DFT results

Task: estimate the DFT-r2SCAN result for the lanthanum yttrium vanadium oxide LaYV₂O₆ (P3̄m1, trigonal) (FM) (remark: doubtful: it includes the strain energy of another functional's geometry).
Answer: heat of formation -3.10 eV per atom

Q: What does vdW-DF give for the lead tin selenide Pb₄Sn₃Se₇ (R3̄m, rhombohedral)?
A: The heat of formation is -0.63 eV per atom.

Task: estimate the MACE-MPA-0 (machine-learned potential) result for Bi₄AsO₄I (C2/m, monoclinic).
Answer: heat of formation -0.95 eV per atom

Task: estimate the DFT-PBEsol result for the yttrium aluminum selenide YAlSe₃ (Imma, orthorhombic).
Answer: heat of formation -1.21 eV per atom

Task: estimate the WC result for Ca3Ag3AsP2 (P-6) (remark: doubtful: it includes the strain energy of another functional's geometry).
Answer: heat of formation -0.81 eV per atom

Q: What does PET-OMat-S (machine-learned potential) give for ZrSi₃C₂Ge₂ (P3m1, trigonal) (remark: doubtful: it includes the strain energy of another functional's geometry)?
A: The heat of formation is 0.07 eV per atom.

Task: estimate the WC result for the hafnium titanium vanadium oxide HfTi₂VO₈ (P2, monoclinic) (remark: doubtful: it includes the strain energy of another functional's geometry).
Answer: heat of formation -3.14 eV per atom

Task: estimate the WC result for the Nb-W compound NbW (Cmmm, orthorhombic).
Answer: heat of formation -0.05 eV per atom

Q: What does RPBE give for PbMgSe2 (P3m1)?
A: The heat of formation is -0.82 eV per atom.

Q: What does DFT-PBEsol give for the Fe-Co-Pt compound Fe₄Co₃Pt (Im3̄m, cubic)?
A: The heat of formation is 0.02 eV per atom.

Task: estimate the PET-OMAD-S (machine-learned potential) result for ScTe (P63mc).
Answer: heat of formation -0.72 eV per atom

Task: estimate the AM05+SOC result for WSiC₂ (P6₃mc, hexagonal) (remark: doubtful: it includes the strain energy of another functional's geometry).
Answer: heat of formation 0.37 eV per atom

Q: What does DFT-r2SCAN give for WMoO6 (P4cc)?
A: The heat of formation is -2.20 eV per atom.

Q: What does DFT-PBEsol give for IrSi (P63mc)?
A: The heat of formation is -0.05 eV per atom.
Measurements on IrSi (Pnma) find a formation enthalpy of -128.8 kJ/mol (powder, high-temperature direct synthesis calorimetry).

Q: What does DFT-PBEsol give for the gallium aluminum antimonide GaAl₂Sb₃ (Cc, monoclinic)?
A: The heat of formation is -0.11 eV per atom.

Task: estimate the DFT-PBEsol result for YInN2 (R-3m) (remark: doubtful: it includes the strain energy of another functional's geometry).
Answer: heat of formation -0.88 eV per atom